Calculated properties

Q: What does hybrid DFT (HSE06) give for SnGe6Se3Te4 in R3m?
A: The calculated band-gap energy is 0.4 eV.

Q: What does hybrid DFT (HSE06) give for Mg1 Se2 Te3 Zn4 in R3m?
A: The calculated band-gap energy is 1.6 eV.

Task: estimate the WC result for Ag3In4Sn in P4mm (on the lattice of Ni3In4Sn).
Answer: calculated band-gap energy 0.0 eV

Q: What does hybrid DFT (HSE06) give for As3 Mg2 Sb1 in Cmc21 (at 1.5 gigapascals)?
A: The calculated band-gap energy is 1.2 eV.

Q: What does vdW-DF3-opt2 give for Xe (xenon) in P63/mmc?
A: The calculated band-gap energy is 5.9 eV.
In experiments on Xe (Fm-3m), the band gap is 9.28 eV (experimental value quoted from Haensel et al.).

Task: estimate the TASK result for ZrNbSnS6 in P-31c.
Answer: calculated band-gap energy 0.0 eV

Q: What does SCAN+rVV10 give for InGa4PSb4 in I-4 (on the lattice of InAl4PSb4)?
A: The calculated band-gap energy is 0.2 eV.

Q: What does hybrid DFT (HSE06) give for Ca1 Fe1 O1 Te1 in P21/m?
A: The calculated band-gap energy is 2.6 eV.

Q: What does LAK give for Nb1 W7 in P4/mmm?
A: The calculated band-gap energy is 0.0 eV.

Q: What does AM05+U give for LiCdBN2 in I-4m2?
A: The calculated band-gap energy is 1.5 eV.

Task: estimate the DFT (r2SCAN) result for Ca1 Ge1 Pd1 Si2 in I4mm.
Answer: calculated band-gap energy 0.0 eV

Q: What does TM give for Pt6 Sn1 Ta1 in P4/mmm?
A: The calculated band-gap energy is 0.0 eV.

Task: estimate the HSE06+D3(BJ) result for VOBr2 (vanadyl dibromide) in Immm (collinear AFM, moments changing sign from one (110) plane to the next).
Answer: calculated band-gap energy 1.6 eV

Task: estimate the SOGGA result for Ge1 Mg2 Ni4 Zr1 in P4/mmm (in the unit cell of Mg2ZrRh4Ge).
Answer: calculated band-gap energy 0.0 eV

Task: estimate the hybrid DFT (HSE06) result for Cu1 Pd1 Sc3 in P2/m.
Answer: calculated band-gap energy 0.0 eV

Q: What does hybrid DFT (HSE06) give for Ag2 Li2 S4 Ti1 in Aem2?
A: The calculated band-gap energy is 2.6 eV.

Task: estimate the mBJ result for Zn4SnGeO8 in C2/m.
Answer: calculated band-gap energy 3.0 eV

Task: estimate the vdW-DF2 result for R-niobia (ε_biax = -2% in the (010) plane).
Answer: calculated band-gap energy 2.1 eV
Experiment gives unstrained Nb2O5 (phase not stated) a band gap of 3.48 eV.

Q: What does DFT-PBEsol give for Co1 Mn1 in Pm-3m (uniaxial strain ε = +4.5% along [001])?
A: The calculated band-gap energy is 0.0 eV.

Q: What does TASK give for B19 TiAu (uniaxial strain ε = -0.75% along [010])?
A: The calculated band-gap energy is 0.0 eV.

Task: estimate the r2SCAN+D3(BJ) result for C6H18AlCl3N2 in Pnma (-1% uniaxial strain along [100]).
Answer: calculated band-gap energy 6.6 eV

Q: What does DFT-PBEsol give for CoNi2InSb in P3m1?
A: The calculated band-gap energy is 0.0 eV.

Task: estimate the HSE03 result for L12 titanium trialuminide in Pm-3m.
Answer: calculated band-gap energy 0.0 eV
When TiAl3 (phase not stated) is measured, the band gap is 0 eV (metallic, no gap).

Task: estimate the LAK result for Mg5 Zr3 in I4/mmm (-4.5% biaxial (001) strain at constant perpendicular cell length).
Answer: calculated band-gap energy 0.0 eV